- orthorhombic Hf3VCN3 (Amm2, #38): PBEsol DOS within ~0.2 eV of EF 0.387 states/eV per atom, spin polarization ratio near the Fermi energy 9.97 %, largest on-site spin moment 0.686 Bohr magnetons
- spinel NiCr2O4 (Fd-3m, #227), +4.5% (001) biaxial strain, out-of-plane dimension fixed: optB88-vdW DOS within ~0.4 eV of EF 0.525 states/eV per atom, spin polarization ratio near the Fermi energy 99.92 %, largest on-site spin moment 2.710 Bohr magnetons; vs experiment: unstrained NiCr2O4 (Fddd): ordered moment 1.83 μB (for Ni, 2 K, neutron powder diffraction)
- CdCl2, 2D sheet: HSE06@PBE calculated band gap 5.29 eV
- trigonal ordered GaTe0.25Se0.25S0.5 (P3m1, #156): PET-OMAD-S+D3(BJ) (machine-learned potential) (remark: without LO-TO splitting) maximum zone-center phonon frequency (no LO-TO splitting) 326 cm⁻¹
- MgPb2O3, sheet: PBE0@PBE calculated direct band gap 4.488 eV
- HfN (P-6m2): r2SCAN (remark: doubtful) mean Fermi speed 3.195 10⁵ m/s
- 2H-PbI2 (P-3m1): rev-vdW-DF2 lowest zone-center optical phonon frequency (negative if imaginary) 59.95 cm⁻¹
- Zn2Mn3O8 (C2/m): PBEsol largest on-site spin moment 2.427 Bohr magnetons
- orthorhombic ordered Cd0.5Hg0.5S0.5Se0.5 (Pmm2, #25): Stillinger-Weber (force field) GH 28.09 GPa, polycrystalline Young's modulus (Hill) 72.60 GPa, Poisson's ratio (Voigt–Reuss–Hill average) 0.292, aggregate compressional wave velocity VP 3.789 km s⁻¹, vt (polycrystal) 2.053 km s⁻¹, θD from the mean sound velocity 229.0 K
- tetragonal ordered PbZr0.5Ti0.5O3 (P4mm, #99), P4mm ordering, 67% unlike pairs: PBE ρ_calc 7.520 g/cm3, average distance from each atom to its closest neighbor 2.041 Å
- monoclinic MnFeF5 (C2/c, #15): r2SCAN net magnetic moment μ 0.00 μ_B/atom
- tetragonal Ba2ZrSnO6 (P4/mmm, #123): SevenNet-l3i5 (machine-learned potential) GH 88.76 GPa, polycrystalline Young's modulus (Hill) 221.7 GPa, single-crystal elastic constant C11 267.1 GPa, single-crystal elastic constant C12 98.64 GPa, single-crystal elastic constant C13 81.34 GPa, single-crystal elastic constant C33 268.1 GPa